Compound  Symmetry  Functional  Result  measured
tetragonal lead tin telluride (Pb$_3$SnTe$_4$)  P4/mmm  r²SCAN+rVV10, harmonic  DFT (r2SCAN) frequency of the lowest-lying period-doubling lattice mode (imaginary taken as negative) -32 cm⁻¹; highest zone-centre mode frequency from r²SCAN, neglecting LO–TO splitting 110 cm⁻¹; minimum optical phonon frequency at q = 0 (r2SCAN, imaginary given as negative) -37 cm⁻¹; maximum phonon wavenumber at the r2SCAN level 126 cm⁻¹; max. imag. phonon freq. (r2SCAN, listed as negative, 0 if none) -37 cm⁻¹  Sn0.25Pb0.75Te (alloy, Fm-3m): highest zone-centre phonon 35.7 cm⁻¹ (film, 300 K, infrared reflectivity)
monoclinic ZnSnSbAs  Cc  r²SCAN+rVV10, harmonic  DFT (r2SCAN) frequency of the lowest-lying period-doubling lattice mode (imaginary taken as negative) 41 cm⁻¹; highest zone-centre mode frequency from r²SCAN, neglecting LO–TO splitting 237 cm⁻¹; minimum optical phonon frequency at q = 0 (r2SCAN, imaginary given as negative) 54 cm⁻¹; average phonon frequency ⟨ω⟩ calculated with r2SCAN 143 cm⁻¹; zero-point energy (r2SCAN) 26.6 meV/atom; upper-to-lower edge frequency ratio of the lowest phonon band gap (r2SCAN, 1 if no gap) 1.06  -
monoclinic terbium dysprosium telluride (Tb$_3$Dy$_2$Te$_6$)  C2/m  r²SCAN+rVV10, harmonic  DFT (r2SCAN) frequency of the lowest-lying period-doubling lattice mode (imaginary taken as negative) 35 cm⁻¹; highest zone-centre mode frequency from r²SCAN, neglecting LO–TO splitting 158 cm⁻¹; minimum optical phonon frequency at q = 0 (r2SCAN, imaginary given as negative) 52 cm⁻¹; average phonon frequency ⟨ω⟩ calculated with r2SCAN 104 cm⁻¹; zero-point energy (r2SCAN) 19.3 meV/atom; upper-to-lower edge frequency ratio of the lowest phonon band gap (r2SCAN, 1 if no gap) 1.1  -
orthorhombic Al$_5$Sb$_3$Te$_3$  Pmm2  r²SCAN+rVV10, harmonic  DFT (r2SCAN) frequency of the lowest-lying period-doubling lattice mode (imaginary taken as negative) 17 cm⁻¹; highest zone-centre mode frequency from r²SCAN, neglecting LO–TO splitting 362 cm⁻¹; minimum optical phonon frequency at q = 0 (r2SCAN, imaginary given as negative) 37 cm⁻¹; average phonon frequency ⟨ω⟩ calculated with r2SCAN 187 cm⁻¹; zero-point energy (r2SCAN) 34.7 meV/atom; upper-to-lower edge frequency ratio of the lowest phonon band gap (r2SCAN, 1 if no gap) 1.57  -